Mo2RhNi [No. 123]; PET-OMat-S (machine-learned potential) (remark: without LO-TO splitting); maximum zone-center phonon frequency (no LO-TO splitting): 213 cm^-1
indium orthotantalate [No. 12]; PBEsol (remark: without LO-TO splitting); maximum zone-center phonon frequency (no LO-TO splitting): 944 cm^-1; vs experiment: InTaO4 (P2/c): highest zone-centre phonon 829 cm⁻¹ (powder, Raman scattering)
HgCu4 [No. 87], +2% axial strain in the [110] direction; PBEsol (remark: without LO-TO splitting); maximum zone-center phonon frequency (no LO-TO splitting): 201 cm^-1
MgZn6O7 [No. 160]; r2SCAN (remark: without LO-TO splitting); maximum zone-center phonon frequency (no LO-TO splitting): 633 cm^-1
Ag2ZnSnTe4 [I-4], +2.25% biaxial strain in the (001) plane, other dimensions held; PBEsol (remark: without LO-TO splitting); maximum zone-center phonon frequency (no LO-TO splitting): 166 cm^-1
Ti4PtAg [No. 123]; r2SCAN (remark: without LO-TO splitting); maximum zone-center phonon frequency (no LO-TO splitting): 321 cm^-1
TaWNb2S8 [No. 156]; rVV10 (remark: without LO-TO splitting); maximum zone-center phonon frequency (no LO-TO splitting): 395 cm^-1
ordered Ge0.25Si0.75 [No. 12]; PET-OMat-S (machine-learned potential) (remark: without LO-TO splitting); maximum zone-center phonon frequency (no LO-TO splitting): 493 cm^-1; vs experiment: Ge0.25Si0.75 (diamond-type random alloy, Fd-3m): highest zone-centre phonon 502 cm⁻¹ (film, 300 K, Raman scattering)